First-principles data

We ran r2SCAN meta-GGA on Ti3VC2Si2 [Pm] and found that its volume per atom is 12.6 Å3/atom.
When Si5CGe4 [I-4m2] (at 3 GPa) is calculated with LDA+SOC, the mean density of states in a window of roughly ±0.2 eV centred on E_F is 0.067 states/eV per atom.
When K2Li2TiS4 [C222] is calculated with HSE06 hybrid DFT, the calculated bandgap is 3.44 eV.
We ran DFT (PBEsol) on Pt5RuGe2Si [Amm2] and found that its lowest zone-center optical phonon frequency (negative if imaginary) is 54.84 cm⁻¹, its electron-phonon coupling strength λ is 0.434 and its electronic mean free path ℓ at 300 K is 4.136 nm.
When MgLu2Zn [P4/mmm] is calculated with HSE06 hybrid DFT (remark: without LO-TO splitting), the maximum zone-center phonon frequency (no LO-TO splitting) is 219 cm⁻¹.
We ran DFT-LDA on Zr2PdIrCu2In2 [P-4m2] and found that its mean density of states in a window of roughly ±0.2 eV centred on E_F is 0.556 states/eV per atom.
When Cr2InB2 [Cmmm] (+4.5% uniaxial strain along [010]) is calculated with r2SCAN+rVV10, the mean density of states in a window of roughly ±0.2 eV centred on E_F is 0.706 states/eV per atom.
We ran DFT (PBEsol) on Pb4CdSTe4 [R3m] and found that its lowest zone-center optical phonon frequency (negative if imaginary) is 33.17 cm⁻¹.
We ran HISS on Ca2BiSb2 [Immm] and found that its mean density of states in a window of roughly ±0.2 eV centred on E_F is 0.322 states/eV per atom.
We ran AK13 on TaNO [C2/m] and found that its calculated bandgap is 2.69 eV. In the lab, it shows an optical gap of 2.15 eV (roughly, at an unstated temperature).
We ran PET-OMat-S (machine-learned potential) on Ba3SrZn2As2Sb2 [Pm] and found that its lowest zone-center optical phonon frequency (negative if imaginary) is 28.27 cm⁻¹.
We ran DFT-LDA on YCuTl5 [P4/mmm] (remark: doubtful: it includes the strain energy of another functional's geometry) and found that its E_f is -0.10 eV atom⁻¹.
When alpha-PbBiVO5 is calculated with M06-SX, the calculated lowest direct bandgap is 4.561 eV.
We ran PET-OMat-S (machine-learned potential) on In4AsSb3 [Pmm2] and found that its E_f is -0.14 eV atom⁻¹.
We ran HSE06 hybrid DFT on CdInAsS [R3m] and found that its volume per atom is 27.1 Å3/atom.
When Ca2CdIBr5 [Cm] (uniaxial [010] strain of +2.4%, laterally clamped) is calculated with r2SCAN+D3(BJ), the average nearest-neighbor distance ⟨d_NN⟩ is 2.871 angstrom, the min. Cd–1NN distance is 2.826 angstrom and the largest Cd–ligand distance in the first coordination shell is 2.973 angstrom.
We ran DFT (PBEsol) on Hf2ZrIr6Pt3 [C2/m] (under biaxial strain of -1.5% in the (001) plane) and found that its lowest zone-center optical phonon frequency (negative if imaginary) is 92.93 cm⁻¹.
When Ga2Al3N5 [R3m] (under biaxial strain of -2.4% in the (0001) plane) is calculated with DFT (PBEsol), the lowest zone-center optical phonon frequency (negative if imaginary) is 92.28 cm⁻¹, the average κ_L at 300 K is 142.3 W/m-K, the lattice contribution to the thermal conductivity normal to the c axis at 300 K is 173.2 W/m-K and the κ_l,avg (300 K, no isotope scattering) is 153.1 W/m-K.
We ran HSE06+BSE on strontium hexafluoroplumbate [R-3] (+6.75% [1-100]/[11-20] shear strain) and found that its lowest direct exciton binding energy is 3.305 eV, its photon energy of the first optically allowed exciton resonance is 3.401 eV and its n(589 nm) with excitonic effects is 1.530.
When Ni5InTe [P4/mmm] is calculated with OFR2, the mean density of states in a window of roughly ±0.2 eV centred on E_F is 0.589 states/eV per atom.
We ran DFT (PBEsol) on LiAlTe2 [P-3m1] and found that its static ε_r is 21.2.
When Ba2GeI6 [R-3m] is calculated with DFT-LDA, the volume per atom is 42.1 Å3/atom.
When FePd3Al4 [P4/mmm] is calculated with HSE06 hybrid DFT, the calculated bandgap is 0.00 eV.
When Y2VIr3 [R-3m] is calculated with r2SCAN meta-GGA, the mean density of states in a window of roughly ±0.2 eV centred on E_F is 0.555 states/eV per atom.
When rock-salt hafnium carbide [Fm-3m] is calculated with WC, the mean density of states in a window of roughly ±0.4 eV centred on E_F is 0.148 states/eV per atom.
We ran r2SCAN meta-GGA on Sr2SnF8 [C2/m] and found that its electron effective mass m* is 0.74 m₀.
When In3GaP2Sb2 [Cm] is calculated with DFT-LDA (remark: doubtful: it includes the strain energy of another functional's geometry), the E_f is -0.11 eV atom⁻¹.
We ran SevenNet-0 (machine-learned potential) on Zn3CdS4 [Pm-3m] (remark: doubtful: the cell and its end members may not have kept one structure) and found that its enthalpy of mixing ΔH_mix from the Fm-3m end members CdS and ZnS is 33.59 meV per atom.
When zinc diarsenide [P-3m1] (at the lattice parameters of HgAs2) is calculated with DFT-LDA, the mean density of states in a window of roughly ±0.2 eV centred on E_F is 0.337 states/eV per atom and the ⟨v_F⟩ is 8.377 10⁵ m/s.
When LiIrBi2O6 [R3] is calculated with LAK, the mean density of states in a window of roughly ±0.2 eV centred on E_F is 0.414 states/eV per atom.
We ran r2SCAN+rVV10 on WZrS2Se2 [P3m1] ((0001) in-plane biaxial strain of +1.6%, no out-of-plane cell relaxation) (remark: without LO-TO splitting) and found that its maximum zone-center phonon frequency (no LO-TO splitting) is 381 cm⁻¹.
When Na2Sc2SeTe3 [C2] (at the lattice parameters of Na2Ga2SeTe3) is calculated with DFT (PBEsol), the lowest zone-center optical phonon frequency (negative if imaginary) is 24.09 cm⁻¹, the mean clamped-ion dielectric constant is 6.136 and the directionally averaged long-wavelength refractive index is 2.477.